Simulation summary

At the r²SCAN+SOC level, P substituting for Te in Sc<sub>2</sub>SbTe (P4/mmm) (1-in-8 replacement) shows a density of states within about 0.4 eV of the Fermi level of 0.445 states/eV per atom. According to DFT-PBEsol, Cd substituting for Ga (5-fold site) in Ga<sub>3</sub>Zn<sub>4</sub>Ba<sub>2</sub>Ge (C222) (1-in-9 replacement) has a density of states within about 0.4 eV of the Fermi level of 0.450 states/eV per atom. At the hybrid DFT (HSE06) level, Ni<sub>5</sub>ZrAs (P4/mmm) shows a density of states within about 0.4 eV of the Fermi level of 0.311 states/eV per atom. According to DFT-PBEsol, Be<sub>2</sub>Si<sub>2</sub>As<sub>3</sub>P (Pm) has a volume of 18.3 Å³ per atom. At the vdW-DF3-opt2 level, Si<sub>4</sub>C (R-3m) shows a density of states within about 0.2 eV of the Fermi level of 0.135 states/eV per atom. According to DFT (r2SCAN), Si substituting for In in InGaAlSb3 (P2) (1 in 4) has a lattice constant a of 6.293 Å, a lattice constant b of 6.303 Å, a lattice constant c of 9.795 Å, a mean distance from the doped site to its 4 nearest neighbours of 2.648 Å and a change in volume per atom of -1.173 %. At the DFT (r2SCAN) level, the (11-20) In<sub>5</sub>P<sub>3</sub>As<sub>2</sub> surface (R-3m) (5.8 Å thick film) shows a computed band gap of 0.00 eV. As measured, In5P3As2 (alloy, F-43m) has a band gap of 0.93 eV (film, 4 K, photoluminescence). According to DFT (r2SCAN), Fe substituting for Ni (site 1 of 2) in Ni3AgAl4 (P4/mmm) (1 in 12) has a lattice constant a of 2.879 Å, a lattice constant c of 12.40 Å, a mean distance from the doped site to its 8 nearest neighbours of 2.475 Å and a change in volume per atom of 0.188 %.